DFT results

r²SCAN gives Ag$_3$CuNi$_6$Ca$_2$ in Imm2, orthorhombic an average distance between Ag and its 6 nearest neighbours of 2.584 Å. r²SCAN predicts that a neutral C interstitial in PdPtSn in P31m (27-atom cell) has an electronic density of states near the Fermi level (within about 0.4 eV) of 0.259 states/eV per atom. r²SCAN predicts that Si substituting for Al in Ag2TlAlS4 in I-4 (1 in 4) has an energy of substitution of 1.86 eV. HISS gives SnPb$_2$S$_2$Se(10$\bar{1}$0) surface in P$\bar{3}$m1, trigonal (10.9 Å thick film) a computed minimum direct energy gap of 1.352 eV. sX-LDA predicts that the (11-20) surface of Li2BaCaP2 in P-3m1 (8.8 Å film) has a valence band maximum below the vacuum level of 3.53 eV. MS0 gives rock-salt titanium monocarbide a cell volume per atom of 10.2 Å3/atom. Experiment gives it a volume of 10.13 Å³/atom (diffraction). r²SCAN gives a neutral Ni-on-P antisite in Ba2NiP in R3m (28-atom cell, from the pure elements) an E$_f$ of 3.05 eV. GGA-PBEsol predicts that Al$_4$GaP$_2$As$_3$(100) surface in I$\bar{4}$m2, tetragonal (7.9 Å thick film) has a valence band maximum below the vacuum level of 5.42 eV.